Calculated properties

Crystal, Symmetry, Case, Functional, Average volume per atom [Å3/atom], experimental value
monoclinic Bi2As3P3S12, Pm, -, PET-MAD-S 1.6+D3(BJ) (machine-learned potential), 22.4, -
trigonal Mg2SiO4, P-3m1, -, rigid-ion Morse (force field), 10.8, Mg2SiO4 (Pnma): volume = 10.37 Å³/atom (diffraction)
hexagonal TiAs, P63/mmc, P = 5 GPa, PET-MAD-S 1.6 (machine-learned potential), 16.6, -
Ni3In2Se2, R-3m, at 16 GPa, DFT (PBEsol), 14.6, -
YAuCu, I4mm, -, r²SCAN-L, 19.6, -
BaSiO3, R-3m, -3% uniaxial strain along [1-100], DFT (PBEsol), 11.5, -
TeO3, R-3c, -0.8% uniaxial strain along [0001], DFT (PBEsol), 11.8, unstrained TeO3 (R-3c): volume = 11.35 Å³/atom (diffraction)
rhombohedral B5N2As3, R3m, -, DFT (r2SCAN), 10.6, -
B2 ScZn, -, -, r²SCAN+SOC, 18.5, volume = 18.80 Å³/atom (diffraction)
rhombohedral ordered SnSi1.5Ge0.5C2, R3m, P = 3 GPa, DFT (r2SCAN), 14.2, -
BeZnSnSiP4, I-4, -, DFT (PBEsol), 19.2, -
MgHg4Se4Te, I-4m2, -, HISS+SOC, 29.1, -
Ti2InS, R3m, -, r²SCAN+SOC, 17.7, -
CsHF, C2/m, -, SCAN+rVV10, 21.8, -
hexagonal Fe3GaSi2, P6/mmm, "biaxial ε∥ = +1.6%, (0001) plane", DFT (PBEsol), 13.4, -
orthorhombic Ta2O5, Pmmn, -, SevenNet-l3i5+D3(BJ) (machine-learned potential), 14.0, Ta2O5 (Pmmm): volume = 12.73 Å³/atom (diffraction)